DFT results

MgYZn (10-10) surface [P-62m], film thickness 12.9 Å by vdW-DF-cx => calculated band gap 0.00 eV
Y$_3$RhNi [P2$_1$/m] by HSE06 => calculated band gap 0.00 eV
IrNiO$_4$ (0 0 1) surface [P2/c], film thickness 7.5 Å by HSE06 (remark: doubtful) => calculated band gap 0.69 eV
BiRhBr$_6$ [C2] by HISS => calculated band gap 2.90 eV
Lu$_3$Sb$_3$TeO$_{12}$ [P1] by SOGGA11 => calculated band gap 2.35 eV
Ba$_2$SrSnO [P4/mmm] by HSE06 => calculated band gap 0.00 eV
BeGeN$_2$ (0 1 0) surface [Pna2$_1$], film thickness 8.9 Å by HSE06 => calculated band gap 3.86 eV [experiment: bulk BeGeN2 (Pmc21): band gap = 4.9 eV (powder, diffuse reflectance)]
LaYCu$_2$Si$_2$ [P-3m1] by HSE06 => calculated band gap 0.00 eV
TlGeF2Br [P21/m] by TM => calculated band gap 2.80 eV
cobalt digermanide [C2/m] by HISS => calculated band gap 0.00 eV [experiment: CoGe2 (phase not stated): band gap = 0 eV (metallic, no gap)]
Sc$_3$RhCu$_2$, slab cut parallel to the (10-10) plane, approximately 8 Å thick, {211} in cubic notation, with gold replacing the outermost copper by PBEsol => calculated band gap 0.00 eV
Heusler MnCu$_2$In (1 1 0) surface, film thickness 4.3 Å by HSE06 => calculated band gap 0.00 eV
MnCo2Ge [I4/mmm] by PBEsol+DMFT => calculated band gap 0.00 eV [experiment: MnCo2Ge (L21 Heusler, Fm-3m): band gap = 0 eV (metallic, no gap)]
SrMg$_2$PtSi (1 0 0) surface [I4mm], film thickness 4.4 Å by HSE06 => calculated band gap 0.00 eV
Ca2ScOsO6 [P21/c], (010) surface, 11.2 Å film by r²SCAN+D3(BJ)-ATM (remark: not the ground state) => calculated band gap 0.79 eV
Y5Ir4In [P4/mmm], (110) surface, 9.4 Å film by HSE06 => calculated band gap 0.00 eV
Y$_3$Sc$_2$, slab cut parallel to the (001) plane, thickness ≈ 8 Å, indexed as {11-21} in the underlying hexagonal cell by HSE12s => calculated band gap 0.00 eV
CdI2-type silicon(IV) sulfide by r²SCAN+rVV10 => calculated band gap 1.71 eV
Sr4Sb2N [I4/mmm], (100) surface, 5.0 Å film by HSE06 => calculated band gap 0.00 eV
CuAg$_3$Ge$_2$S$_6$ [P1] by r2SCAN (remark: doubtful: the gap is so narrow that the bands may be crossed or inverted) => calculated band gap 0.04 eV
Cd$_2$Zn$_3$SSe$_4$ (1 0 0) surface [C2], film thickness 18.2 Å by r2SCAN => calculated band gap 1.20 eV
Cd$_2$Ge$_2$PAs$_3$ [C2] by HSE06 => calculated band gap 0.80 eV
ZrCu$_2$Si$_2$ [Fmmm] by PBEsol (remark: doubtful: it relaxed to a cell whose proportions differ from the given one's by over 8%) => calculated band gap 0.00 eV
PtTe$_5$, slab cut parallel to the (100) plane, around 10 Å in thickness by HSE12s+SOC => calculated band gap 0.00 eV